First-principles data

## KLiCdO2 (P3m1)
PBEsol results
bulk modulus B: 63 GPa

## ordered Sn0.25Ge0.75S0.5Se0.5 (R3m), (0001) plane strained biaxially by -1.5%
HSE06 results
remark: doubtful: it relaxed to a cell whose proportions differ from the given one's by over 8%
volume: 23.5 Å^3/atom

## L12 TiPd3 (Pm-3m), +1.5% uniaxial strain along [111]
PBEsol results
lowest optical-branch frequency at the BZ center (negative for an imaginary mode): 135.8 1/cm

## MgCuIn (F-43m)
PBEsol results
bulk resistivity at room temperature: 4.6 μΩ·cm

## ZnO (R3m)
N12 results
volume: 11.8 Å^3/atom
lab value: ZnO (P63mc): volume 11.90 Å³/atom (298 K, diffraction)

## MoSbAs (Cmc21)
PET-MAD-S 1.6 (machine-learned potential) results
bulk modulus B: 129 GPa

## ordered GaP0.4As0.4Sb0.2 (R3m), (10-10) plane strained biaxially by +0.5%
r²SCAN results
volume: 23.0 Å^3/atom

## SrBi2O6 (P-31m)
vdW-DF-cx results
computed minimum direct band gap: 1.028 eV

## Li2CdGeBr6 (R3)
PET-OMat-S (machine-learned potential) results
formation enthalpy: -1.16 eV atom⁻¹

## ordered BaYAgS2Te0.5Se0.5 (Amm2)
PBEsol results
volume: 26.0 Å^3/atom

## alpha-SnS (Pnma), (100) plane strained biaxially by +2%
HSE06 results
computed minimum direct band gap: 1.844 eV
lab value: unstrained SnS (orthorhombic, Pnma): smallest direct gap 1.3 eV (approximate)

## cubic antiperovskite Ca3NBi, under 0.5 GPa pressure
AM05 results
volume: 22.7 Å^3/atom
lab value: Ca3NBi (Pm-3m) at ambient pressure: volume 23.36 Å³/atom (diffraction)

## Nb (Im-3m), -0.75% uniaxial strain along [001]
r²SCAN results
volume: 18.0 Å^3/atom
lab value: unstrained Nb (Im-3m): volume 18.56 Å³/atom (diffraction)

## BaMgTe2 (Cmcm)
HSE06 results
formation enthalpy: -1.49 eV atom⁻¹

## KInO2 (P6_3/mmc), (11-20) plane strained biaxially by +2%
PBEsol results
static dielectric constant κ: 11.2

## TiSn3S6Te2 (P3m1)
rVV10 results
volume: 24.9 Å^3/atom